Simulation summary

Within SCAN, akimotoite (MgSiO3) is found to have a heat of formation of -3.00 eV atom⁻¹. Experimentally, it has a formation enthalpy of -1490 kJ/mol (ilmenite, 298 K).

1T-TiSe2 [No. 164] was studied in OFR2 (remark: without LO-TO splitting), where its highest Γ-point phonon frequency equals 302 cm-1.

HoIr [Pm-3m] was studied in r²SCAN (remark: 4f moments left out), where its spin moment at the Ir site equals 0.21 μB.

CsSbSe2 [No. 14] was studied in GGA-PBE, where its calculated E_g equals 1.16 eV.

Within GGA-PBE, PdSn2 [I41/acd] is found to have a cell volume per atom of 22.5 Å^3/atom. When it is measured, the volume is 21.37 Å³/atom (diffraction).

BiPS4 [No. 73] was studied in r²SCAN+D4, where its a-axis lattice constant equals 11.089 Å, its unit-cell parameter b equals 10.600 Å and its length of lattice vector c equals 19.596 Å. Experiment gives it a = 10.601, b = 11.112, c = 19.661 Å (diffraction, on the paper's own axes).

CdCl2-type NiCl2 (on the r2SCAN+U+rVV10 structure) was studied in r²SCAN+U+rVV10 with independent particles and HSE06's gap, at 589 nm, where its refractive index (RI) equals 1.97 and its birefringence equals 0.0770.

β-Mo2N was studied in MS2, where its aggregate shear modulus equals 93.8 GPa, its isotropic Young's modulus equals 257 GPa, its ν (polycrystalline) equals 0.368, its elastic constant C11 equals 599 GPa, its elastic constant C12 equals 153 GPa and its elastic constant C13 equals 250 GPa. In experiments on Mo2N (fcc, Fm-3m), the Young's modulus is 401 GPa (film, nanoindentation).